Q: What does DFT (r2SCAN) give for Sc2S3 [Fddd]?
A: The enthalpy of formation is -2.2 eV/atom.
Experimentally, it has a formation enthalpy of -1171.5 kJ/mol (298 K).

Q: What does r2SCAN+U give for Y2Ni2O5 [P21/m]?
A: The enthalpy of formation is -2.7 eV/atom.

Task: estimate the DFT (r2SCAN) result for W3Ni [Cmmm].
Answer: enthalpy of formation 0.1 eV/atom

Task: estimate the DFT (r2SCAN) result for SrNi2C2 [Amm2].
Answer: enthalpy of formation 0.0 eV/atom

Task: estimate the DFT (r2SCAN) result for Cu2SiO3 [I4/mmm].
Answer: enthalpy of formation -1.6 eV/atom

Task: estimate the r2SCAN+U result for MnTi2GeO6 [P-31m].
Answer: enthalpy of formation -2.4 eV/atom

Task: estimate the r2SCAN+rVV10 result for NbCuAu4As2 [C2/m] (no spin).
Answer: enthalpy of formation -0.2 eV/atom

Task: estimate the DFT (r2SCAN) result for V2Be17 [R-3m].
Answer: enthalpy of formation -0.1 eV/atom

Q: What does r2SCAN+U give for CaAgCoF6 [Pca21]?
A: The enthalpy of formation is -2.6 eV/atom.

Task: estimate the r2SCAN+rVV10 result for SrIr2O5 [P42/mnm].
Answer: enthalpy of formation -1.5 eV/atom

Task: estimate the DFT (r2SCAN) result for CsAgS [P4/nmm].
Answer: enthalpy of formation -0.7 eV/atom

Task: estimate the DFT (r2SCAN) result for Mg3IrO6 [Ia-3].
Answer: enthalpy of formation -2.1 eV/atom

Task: estimate the LAK result for cubic Ca2Si.
Answer: enthalpy of formation -0.5 eV/atom
In experiments on Ca2Si (Pnma), the formation enthalpy is -168 kJ/mol (powder, 298 K, Knudsen effusion mass spectrometry and microbalance).

Task: estimate the DFT (r2SCAN) result for CaIn2O2 [Cm].
Answer: enthalpy of formation -1.8 eV/atom

Task: estimate the DFT (r2SCAN) result for Sr3GaSb3 [P21/c] (no spin).
Answer: enthalpy of formation -1.1 eV/atom

Q: What does r2SCAN+rVV10 give for BiNbSbSe6 [P-1]?
A: The enthalpy of formation is -0.5 eV/atom.

Q: What does DFT (r2SCAN) give for TiCr2In [P42/mmc] (no spin)?
A: The enthalpy of formation is 0.4 eV/atom.

Q: What does r2SCAN+rVV10 give for In2Ge2Te5 [Imm2]?
A: The enthalpy of formation is -0.2 eV/atom.

Q: What does DFT (r2SCAN) give for InGa3O6 [Pna21]?
A: The enthalpy of formation is -2.0 eV/atom.

Q: What does DFT (r2SCAN) give for TiIr2O6 [Pbcn]?
A: The enthalpy of formation is -1.6 eV/atom.

Task: estimate the DFT (r2SCAN) result for BiRuO4 [Pbcn].
Answer: enthalpy of formation -1.2 eV/atom

Q: What does r2SCAN+rVV10 give for Y2Cu2MgS5 [C2/c]?
A: The enthalpy of formation is -1.6 eV/atom.

Q: What does DFT (r2SCAN) give for BaYGe2 [P4/mmm]?
A: The enthalpy of formation is -0.6 eV/atom.

Task: estimate the r2SCAN+U result for LuMoO4 [C2/c].
Answer: enthalpy of formation -2.9 eV/atom

Task: estimate the DFT (r2SCAN) result for ScAl3O6 [P-1].
Answer: enthalpy of formation -3.4 eV/atom

Task: estimate the r2SCAN+U+rVV10 result for BiGaO3 [Pca21].
Answer: enthalpy of formation -1.7 eV/atom

Q: What does DFT (r2SCAN) give for Ga2TaO5 [P21/c]?
A: The enthalpy of formation is -2.4 eV/atom.

Task: estimate the DFT (r2SCAN) result for Ni5Pd3 [P4/mmm].
Answer: enthalpy of formation 0.0 eV/atom

Task: estimate the r2SCAN+U result for pyroxmangite (MnSiO3) [P-1].
Answer: enthalpy of formation -2.7 eV/atom
As measured, MnSiO3 (rhodonite, P-1) has a formation enthalpy of -1320.9 kJ/mol, or -2.738 eV/atom (298.15 K).

Task: estimate the revTPSS result for HfIrSi [Pnma].
Answer: enthalpy of formation -1.2 eV/atom

Task: estimate the r2SCAN+rVV10 result for MoTe [R-3m].
Answer: enthalpy of formation 0.3 eV/atom

Task: estimate the r2SCAN+rVV10 result for Bi4O5S [Pca21].
Answer: enthalpy of formation -1.2 eV/atom